Calculations on the (100) surface of BiAs3Se6 (P21/m) (21.9 Å film) with LDA yield a computed energy band gap of 0.32 eV.

With HSE06, we obtain for a (110) slab of tetragonal Sr2Ca2In2N (I41/amd) (3.6 Å film) a computed energy band gap of 0.00 eV.

Calculations on a (10-10) slab of trigonal Ti3MoAl2 (P-3m1) (3.9 Å film) with r2SCAN+rVV10+SOC yield a computed energy band gap of 0.00 eV.

Calculations on 3R-TaSe2 with r2SCAN+D3(BJ) yield a computed energy band gap of 0.00 eV. In experiments on TaSe2 (R3m), the band gap is 0 eV (a metal, no gap).